Calculated properties

| Crystal | Space group | System | Functional | Remark | Formation enthalpy [eV atom⁻¹] | measured |
|---|---|---|---|---|---|---|
| ordered Ba0.75Sr0.25 | No. 225 | - | PBEsol | - | 0.00 | - |
| Co3GeSi2Ti3 | No. 189 | - | PBE | doubtful: it includes the strain energy of another functional's geometry | -0.68 | - |
| Mo3Se5Te | Cm | - | r2SCAN+D3(BJ) | - | -0.67 | - |
| HfZnGa | P-62m | - | LDA | doubtful: it includes the strain energy of another functional's geometry | -0.33 | - |
| MoSi2-type AlAu2 | - | - | PET-OMAD-S (machine-learned potential) | - | -0.35 | AlAu2 (γ): formation enthalpy = -104.7 kJ/mol |
| GeBi2Te4 | R-3m | sheet, 1 layer | rev-vdW-DF2 | - | -0.14 | - |
| elpasolite AgCl6Cs2In | - | - | r2SCAN | doubtful: it includes the strain energy of another functional's geometry | -1.68 | - |
| F6NaP | No. 225 | - | PET-MAD-S 1.6 (machine-learned potential) | - | -2.97 | - |
| InNa5S2Se2 | No. 4 | - | r2SCAN+D3(BJ) | doubtful: it includes the strain energy of another functional's geometry | -1.25 | - |
| GeSe6Sn2 | No. 162 | - | LAK | doubtful: it includes the strain energy of another functional's geometry | -0.21 | - |
| Al3In3S7 | No. 6 | - | optB88-vdW | doubtful: it includes the strain energy of another functional's geometry | -0.93 | - |
| ordered Mg0.5Zn0.5SiO3 | No. 146 | - | PBE+D3 | - | -2.61 | - |
| α-GaLiO2 | No. 166 | - | MACE-MPA-0 (machine-learned potential) | - | -2.11 | - |
| Al3PSb2 | No. 36 | - | MACE-MPA-0 (machine-learned potential) | - | -0.30 | - |
| alpha-GeTe | - | - | r2SCAN | doubtful: it includes the strain energy of another functional's geometry | -0.03 | formation enthalpy = -49.5 kJ/mol (powder, 298 K) |
| AsGa3O12P2 | No. 5 | - | SevenNet-0+D3(BJ) (machine-learned potential) | - | -1.97 | - |
| fluorite-type H2Lu | No. 225 | - | PBE | - | -0.69 | formation enthalpy = -49.5 kcal/mol, or -0.716 eV/atom (from dissociation pressures) |
| ordered Mg0.5Zn0.5O | No. 166 | - | MACE-MPA-0+D3(BJ) (machine-learned potential) | - | -2.22 | - |
| CaCu7HfHg3 | No. 6 | - | PBEsol | - | -0.03 | - |
| Al2CMo3 | No. 213 | - | MACE-MPA-0 (machine-learned potential) | - | -0.19 | - |
| NZr | No. 194 | - | rVV10 | doubtful: it includes the strain energy of another functional's geometry | -1.73 | NZr (Fm-3m): formation enthalpy = -365.5 kJ/mol (298 K) |
| ordered HfSe1.75Te0.25 | No. 6 | - | r2SCAN+D3(BJ) | - | -1.49 | - |
| ordered W0.5Mo0.5SSe | No. 6 | - | r2SCAN+D3(BJ) | - | -0.85 | - |
| Hf2S8SnTi | No. 6 | - | PBE | doubtful: it includes the strain energy of another functional's geometry | -1.20 | - |